HSE06@PBE run on monoclinic ordered Ge0.1Si0.9 (Cm) finished: theoretical largest gap near EF = 1.087 eV, theoretical occupied-unoccupied gap = 1.087 eV
PBEsol0 run on alpha-bismuth triborate, neutral O vacancy (site 1 of 3), 30-atom cell finished: theoretical largest gap near EF = 4.700 eV, theoretical occupied-unoccupied gap = 4.700 eV [observed: undoped BiB3O6 (C2): band gap = 4.55 eV (single crystal)]